First-principles data

With AM05, we obtain for TaIrCoAl (space group R3m) (remark: doubtful: it includes the strain energy of another functional's geometry) a formation energy from the elements of -0.58 eV per atom. With PBEsol, we obtain for CsK2TlCl4 (space group P2/m) an atomic volume of 33.3 Å^3/atom. With MS0, we obtain for LiAgHgSiSe3Te (space group P1) an atomic volume of 26.0 Å^3/atom. With PBEsol, we obtain for HfTiMo2 (space group Fm-3m) a near-Fermi-level density of states (DOS, window half-width ≈ 0.2 eV) of 1.536 states/eV per atom, a mean Fermi velocity ⟨v_F⟩ of 4.432 10⁵ m/s, a Drude plasma energy ħω_p averaged over directions of 8.019 eV and an orientationally averaged ρλ figure of merit of 4.358 10⁻¹⁶ Ω m². With r²SCAN, we obtain for rhombohedral BaTiO3 (ε_[11-20] = +1.5%, uniaxial) a lowest zone-center optical phonon frequency (negative if imaginary) of 73.18 1/cm, a directionally averaged lattice thermal conductivity κ_L at 300 K of 5.596 W/m·K, a phonon thermal conductivity κ_ph in the plane normal to c at 300 K of 5.658 W/m·K, a c-axis lattice thermal conductivity at 300 K of 5.471 W/m·K and an orientation-averaged phonon thermal conductivity at 300 K for isotopically pure material of 5.617 W/m·K. In the lab, unstrained BaTiO3 (P4mm) shows a thermal conductivity of 3 W/(m K) (ceramic), a thermal conductivity of 5.5 W/(m K) (in the basal plane, 300 K, steady state) and a thermal conductivity of 2.6 W/(m K) (single crystal, along c, 295 K, frequency-domain thermoreflectance). Calculations on V3W5 (space group Im-3m) (on the lattice of Nb3W5) with HSE06 yield a near-Fermi-level density of states (DOS, window half-width ≈ 0.2 eV) of 0.657 states/eV per atom. With PET-MAD-S 1.6 (machine-learned potential), we obtain for Ca3Ag2 (space group P-3m1) a lowest zone-center optical phonon frequency (negative if imaginary) of 65.79 1/cm. With r2SCAN0, we obtain for β-BiAsO4 (ε_biax = -1.5% in the (110) plane, all other strains zero) a theoretical minimum direct band gap of 5.678 eV. Calculations on GaAlB3N5 (space group R3m) (at 5 GPa) with PET-OMAD-S (machine-learned potential) (remark: without LO-TO splitting) yield a highest phonon wavenumber at q = 0 (without LO–TO splitting) of 1218 1/cm. With r²SCAN, we obtain for RbAgSe (space group P4/nmm) an atomic volume of 28.3 Å^3/atom. Calculations on AgHg2GaSe4 (space group I-42m) with r2SCAN+D3(BJ) yield an atomic volume of 26.7 Å^3/atom. With SevenNet-l3i5 (machine-learned potential), we obtain for CaCoOS (space group Cmc21) (shear strain of +4.5% between the [010] and [100] directions) a max. Γ phonon freq. (computed cell) of 414.5 1/cm, an E(ε) − E(0) of 2.777 meV/atom and a stress in shear of 1.170 GPa. Calculations on HfPtHg (space group P21/m) with HSE06 yield a near-Fermi-level density of states (DOS, window half-width ≈ 0.4 eV) of 0.350 states/eV per atom. With vdW-DF3-opt2, we obtain for Au2Sn (space group I4/mmm) (remark: doubtful: it includes the strain energy of another functional's geometry) a formation energy from the elements of -0.09 eV per atom. Calculations on Ag2CaSnS4 (space group I-42m) with LDA yield a theoretical minimum direct band gap of 0.966 eV. Calculations on SrLa2TiO6 (space group R-3) with PBEsol yield a bulk elastic modulus of 104 GPa. With PBEsol, we obtain for CsRbSr2As2 (space group P4mm) a bulk elastic modulus of 19 GPa. With PBEsol on HSE06 bands + SOC, we obtain for WSTe (space group R3m) (at 3 GPa) a directionally averaged electron mobility at 300 K of 479.3 cm² V⁻¹ s⁻¹, an in-plane (basal) electron mobility at 300 K of 496.0 cm² V⁻¹ s⁻¹, a c-axis electron mobility at 300 K of 445.9 cm² V⁻¹ s⁻¹, a directionally averaged hole mobility at 300 K of 224.4 cm² V⁻¹ s⁻¹, a mobility of holes parallel to the basal plane at T = 300 K of 279.3 cm² V⁻¹ s⁻¹ and a hole mobility along the c axis at 300 K of 114.7 cm² V⁻¹ s⁻¹. Calculations on La2Co2NiPtAs4 (space group C222) with PBEsol yield a formation energy from the elements of -0.79 eV per atom. With r2SCAN+rVV10, we obtain for Sn2Cd2SeTe3 (space group R3m) a near-Fermi-level density of states (DOS, window half-width ≈ 0.2 eV) of 0.181 states/eV per atom. With QSGW, we obtain for CaBi2HfO6 (space group R3) (-3.6% (0001) biaxial strain) a theoretical minimum direct band gap of 5.185 eV. Calculations on CdAs2 (space group P43212) with PBEsol yield a theoretical VBM–CBM gap of 0.74 eV. In the lab, CdAs2 (I4122) shows a band gap of 1.0 eV (298 K). With SevenNet-l3i5 (machine-learned potential), we obtain for Ti3HfC3N (space group Amm2) a bulk elastic modulus of 245 GPa. With PBEsol, we obtain for Zn2AgGa (space group P4/mmm) (remark: without LO-TO splitting) a highest phonon wavenumber at q = 0 (without LO–TO splitting) of 166 1/cm.